Calculations on trigonal Ag₂BaSe₂ (P3̄m1) with DFT-HSE06 yield a calculated direct gap E_g^dir of 1.61 eV. Calculations on rhombohedral Bi₂In₂TeSe₅ (R3m) with HSE06+D3 yield a calculated direct gap E_g^dir of 0.90 eV, a density ρ of 7.38 g/cc and a ΔE vs. competing phases of 6 meV atom⁻¹. With DFT-HSE06, we obtain for monoclinic Rb₂PbGeBr₆ (Pc) a calculated direct gap E_g^dir of 3.50 eV. With HSE06+D3, we obtain for rhombohedral BiI3 (R-3) a calculated direct gap E_g^dir of 3.05 eV, a density ρ of 6.08 g/cc and a ΔE vs. competing phases of -145 meV atom⁻¹. Experiment gives it a smallest direct gap of 1.96 eV (single crystal, spectroscopic ellipsometry) and a density of 5.8 g/cm³ (hexagonal, 298 K). With DFT-HSE06, we obtain for trigonal RaGaGeH (P3m1) a calculated direct gap E_g^dir of 0.62 eV. Calculations on tetragonal Mn₂ZnAs₂ (P4₂/nmc) with DFT-HSE06 yield a calculated direct gap E_g^dir of 1.50 eV. With DFT-HSE06, we obtain for cubic PtGeS (P2₁3) a calculated direct gap E_g^dir of 1.93 eV. Calculations on monoclinic sodium hexatitanate (Na₂Ti₆O₁₃) (C2/m) with DFT-HSE06 yield a calculated direct gap E_g^dir of 4.70 eV, a density ρ of 3.53 g/cc and a ΔE vs. competing phases of -8 meV atom⁻¹. In experiments on it, the band gap is 3.5 eV (powder). Calculations on AgI3 (R-3m) with DFT-HSE06 yield a calculated direct gap E_g^dir of 0.74 eV. With r2SCANh, we obtain for orthorhombic BaVO₃F (Pnma) a calculated direct gap E_g^dir of 4.29 eV and a density ρ of 4.21 g/cc. Calculations on trigonal PbAlIO₆ (P312) with DFT-HSE06 yield a calculated direct gap E_g^dir of 3.54 eV. With DFT-HSE06, we obtain for rhombohedral LiBaCl₃ (R3̄c) a calculated direct gap E_g^dir of 6.31 eV. Calculations on orthorhombic Ag₅SbS₄ (Cmc2₁) with DFT-HSE06 yield a calculated direct gap E_g^dir of 1.56 eV. Experimentally, it has a band gap of 1.6 eV (stephanite). With DFT-HSE06, we obtain for monoclinic CuGaGe₂P₄ (Pc) a calculated direct gap E_g^dir of 1.48 eV. Calculations on monoclinic Bi(NH₃)₂I₃ (C2/m) with HSE06+D3 yield a calculated direct gap E_g^dir of 1.18 eV, a density ρ of 4.30 g/cc and a ΔE vs. competing phases of 45 meV atom⁻¹. With DFT-HSE06, we obtain for alpha-lithium metaaluminate (R3̄m) a calculated direct gap E_g^dir of 8.54 eV. With DFT-HSE06, we obtain for monoclinic Cu₂ZrCl₆ (Cm) a calculated direct gap E_g^dir of 3.47 eV. Calculations on trigonal Mn₂Ga₂S₅ (P3̄m1) with DFT-HSE06 yield a calculated direct gap E_g^dir of 1.79 eV. As measured, Mn2Ga2S5 (P-3m1) has a smallest direct gap of 1.92 eV (powder, diffuse reflectance). Calculations on orthorhombic LiMgVO₄ (Cmcm) with DFT-HSE06 yield a calculated direct gap E_g^dir of 5.10 eV. Experimentally, it has a band gap of 3.43 eV (powder, UV-Vis diffuse reflectance). With DFT-r2SCAN, we obtain for CaSi(BO3)2 (R-3) a calculated direct gap E_g^dir of 6.86 eV. With DFT-r2SCAN, we obtain for monoclinic RbKWO₄ (Cm) a calculated direct gap E_g^dir of 5.36 eV. Calculations on trigonal BaCd₂Sb₂ (P3̄m1) with r2SCAN+rVV10 yield a calculated direct gap E_g^dir of 0.30 eV. With DFT-HSE06, we obtain for Na2ThF6 (P321) a calculated direct gap E_g^dir of 9.23 eV. With DFT-HSE06, we obtain for KC2O3F3 (P1) a calculated direct gap E_g^dir of 7.56 eV. With r2SCAN+rVV10, we obtain for GaNH2 (P-3m1) a calculated direct gap E_g^dir of 3.57 eV. Calculations on trigonal lead metavanadate (PbV₂O₆) (P3̄) with DFT-HSE06 yield a calculated direct gap E_g^dir of 3.33 eV. In experiments on PbV2O6 (Pnma), the band gap is 2.6 eV. Calculations on hexagonal CsTaNF₃ (P6̄2m) with DFT-HSE06 yield a calculated direct gap E_g^dir of 2.78 eV. Calculations on trigonal SrPb₂I₆ (P321) with r2SCAN+rVV10 yield a calculated direct gap E_g^dir of 2.00 eV. With DFT-HSE06, we obtain for monoclinic Hg₂SbF₇ (C2/m) a calculated direct gap E_g^dir of 2.92 eV. With DFT-HSE06, we obtain for tetragonal AgIn₃As₂Se₂ (P4̄m2) a calculated direct gap E_g^dir of 0.49 eV. Calculations on tetragonal CsAuO (I4/mmm) with DFT-HSE06 yield a calculated direct gap E_g^dir of 2.50 eV. Calculations on K2(NH3)H2 (Cm) with DFT-HSE06 yield a calculated direct gap E_g^dir of 4.57 eV.